Computed values

| crystal | symmetry | system | theory | result | observed |
|---|---|---|---|---|---|
| BaHgO2 | R-3m | - | MACE-MPA-0+D3(BJ) (machine-learned potential) | formation energy -1.8 eV per atom | - |
| orthorhombic ordered W0.5Mo0.5 | Cmmm, orthorhombic | (010) surface plane, thickness t = 13.5 Å | GGA-PBE | surface energy 3.0 J/m² | - |
| ZrPtSi | Pnma | - | MACE-MPA-0+D3(BJ) (machine-learned potential) | volume 16 Å³ per atom | volume = 16.17 Å³/atom (295 K, diffraction) |
| orthorhombic BiAsS2I2 | Pmc2_1, orthorhombic | - | PBE+D3(BJ) | density 5.875 g/cm³; mean distance to the nearest neighbour 2.657 Å; lattice constant a 3.988 Å; lattice constant b 10.09 Å; lattice constant c 8.453 Å; mean distance from As to its 3 nearest neighbours 2.478 Å | - |
| rhombohedral GaBAs2 | R3m, rhombohedral | (11-20) surface plane, thickness t = 11.2 Å | HSE06@PBE | electron affinity 4.1 eV | - |
| monoclinic ZnMg7S6SeTe | Cm, monoclinic | - | GGA-PBEsol | hole mass (harmonic mean over directions) 0.532 m_e; energy of mixing from Zn8S6SeTe and Mg8S6SeTe in the Cm structure 13.42 meV/atom | - |
| zinc blende SnC | - | (110) surface plane, H-capped slab of thickness 7.2 Å | DFT-LDA | electron affinity 2.6 eV | - |
| TaGe2 | P3212 | neutral Ge vacancy, 27-atom cell | GGA-PBEsol | density of states within about 0.4 eV of the Fermi level 0.327 states/eV per atom | - |
| monoclinic VHfS4 | C2/m, monoclinic | - | PBE+D3(BJ) | formation energy -1.3 eV per atom | - |
| monoclinic SnGe2STe2 | Cm, monoclinic | (010) surface plane, thickness t = 6.3 Å | GGA-PBE | computed smallest direct gap 0.817 eV | - |
| monoclinic NiPtGeSi | P2_1/m, monoclinic | - | GGA-PBE | formation energy -0.5 eV per atom | - |
| Zn4TeSSe2 | Pm | - | GGA-PBEsol | density 5.248 g/cm³; mean distance to the nearest neighbour 2.403 Å; lattice constant a 6.581 Å; lattice constant b 4.010 Å; lattice constant c 6.943 Å; β of the conventional cell 90.00 ° | - |